Computed values

CH5NSe2 (Pc), at p = 4 GPa
functional: PBEsol+D3(BJ)
theoretical smallest valence-to-conduction band gap at the same k-point: 0.917 eV

CF2OS (P21/c), (010) biaxial strain, ε = -1.5%
functional: r²SCAN+rVV10
electron band mass: 3.15 m_e

Y2MnCuSi4 (Amm2)
functional: DFT-PBEsol
V/N: 17 Å^3/atom

GeS2 (I-42d), (100) biaxial strain, ε = -1%
functional: PBEsol+D3(BJ)
theoretical smallest valence-to-conduction band gap at the same k-point: 2.349 eV

Hf2Pt2GaBi (P-4m2)
functional: DFT-PBEsol
remark: without LO-TO splitting
highest phonon wavenumber at q = 0 (without LO–TO splitting): 185 1/cm

Sn4Ge2Se3Te3 (P2/m), (001) biaxial strain, ε = -0.5%
functional: DFT-r2SCAN
maximum distance from Sn to its first-shell neighbors: 3.167 Å
strain along the (001) plane normal: 0.469 %

Cu4S3 (I41/amd)
functional: DFT-r2SCAN
lattice parameter a: 6.765 Å
unit-cell parameter c: 11.68 Å
mass density: 4.355 g/cm³
average distance from each atom to its closest neighbor: 2.179 Å

MgZr4N5 (Immm), (001) biaxial strain, ε = +3%
functional: DFT-HSE06
density of states within about 0.2 eV of the Fermi energy: 0.217 states/eV per atom
E_strain: 33.80 meV atom⁻¹
average in-plane stress (σxx + σyy)/2 (tensile > 0): 14.80 GPa

IrCuMgGa (I-4m2)
functional: PET-MAD-S 1.6 (machine-learned potential)
bulk elastic modulus: 142 GPa

Hf2CrSi2 (C2/m), alternating spin-up and spin-down (010) planes
functional: DFT-r2SCAN
V/N: 16 Å^3/atom

Si2CGe (Cmm2)
functional: GFN1-xTB (tight binding)
density of states within about 0.4 eV of the Fermi energy: 0.057 states/eV per atom

TaAg3 (Fm-3m)
functional: r²SCAN+SOC
V/N: 17 Å^3/atom

Sc4SeS2 (R-3m)
functional: rev-vdW-DF2
density of states within about 0.2 eV of the Fermi energy: 0.586 states/eV per atom

Ca2Ir4ZnGa3 (P-4m2)
functional: PET-OMAD-S (machine-learned potential)
elastic stiffness c44: 33.56 GPa
ν (Hill average): 0.381
polycrystalline longitudinal elastic wave velocity vl: 4.038 km/s
polycrystalline transverse sound velocity: 1.770 km/s
θD from elastic constants: 228.0 K

ZnGeSi2N4 (I-4)
functional: PET-OMat-S (machine-learned potential)
elastic stiffness c11: 249.6 GPa
elastic stiffness c12: 109.0 GPa
elastic stiffness c13: 137.1 GPa
elastic stiffness c33: 196.6 GPa
elastic stiffness c44: -99.58 GPa

delafossite AgGaO2 (R-3m), (0001) biaxial strain, ε = +2.25%
functional: DFT-PBEsol
electron band mass: 0.32 m_e

C3H6CrN2O6 (P21/m), -1.5% biaxial strain in the (001) plane
functional: PBEsol0
theoretical E_gap: 3.6 eV

ReMn2Ga (Fm-3m)
functional: BEEF-vdW
lowest optical-branch frequency at the BZ center (negative for an imaginary mode): 109.5 1/cm

CoSnAl2 (Cmcm)
functional: DFT-r2SCAN
V/N: 16 Å^3/atom

ScNbO4 (Cmmm), -0.8% [100] uniaxial strain
functional: DFT-PBEsol
reciprocal of the direction-averaged inverse hole effective mass: 2.028 m_e
E_strain: 1.123 meV atom⁻¹
applied uniaxial stress (σ > 0 for tension): -3.467 GPa

C15b Laves phase CaMgNi4
functional: PBEsol+DMFT
largest lasting magnetic moment of any d shell in the paramagnetic regime: 0.139 μ_B
maximum equal-time d-shell moment: 0.962 μ_B
quasiparticle mass renormalization: 1.633

orthorhombic LaInO3 (Pnma)
functional: DFT-r2SCAN
V/N: 14 Å^3/atom
measured: volume 13.97 Å³/atom (295 K, diffraction)

Hf2Ti2SnS10 (C2/m)
functional: rev-vdW-DF2
heat of formation: -1.3 eV per atom

ZrCu2Sn (P63/mmc), -3.6% biaxial strain in the (0001) plane
functional: DFT-r2SCAN
theoretical E_gap: 0.0 eV

C16H4Cl4N4 (P-1), +1% (001) biaxial strain, out-of-plane dimension fixed
functional: rVV10
remark: doubtful
reciprocal of the direction-averaged inverse hole effective mass: 1.309 m_e

Bi2YS4Cl (C2/m)
functional: DFT-PBEsol
electron band mass: 0.24 m_e

Cs2PbZn2S4 (C2/m), (001) biaxial strain, ε = +1.6%
functional: PET-OMat-S (machine-learned potential)
V/N: 29 Å^3/atom

CsCuF6 (R-3), (10-10) biaxial strain, ε = +1%
functional: DD-RSH-CAM
theoretical E_gap: 6.1 eV

CoNiV2P4 (P-3m1)
functional: DFT-PBEsol
theoretical E_gap: 0.0 eV

C10H11NTe (P-1), at p = 2 GPa
functional: r²SCAN+D3(BJ)
theoretical E_gap: 2.8 eV

Pb2Hg2SSe3 (Cm)
functional: DFT (LDA)
theoretical E_gap: 0.3 eV

NbWMoTe6 (P3m1)
functional: DFT-HSE06
remark: doubtful: it includes the strain energy of another functional's geometry
heat of formation: -0.3 eV per atom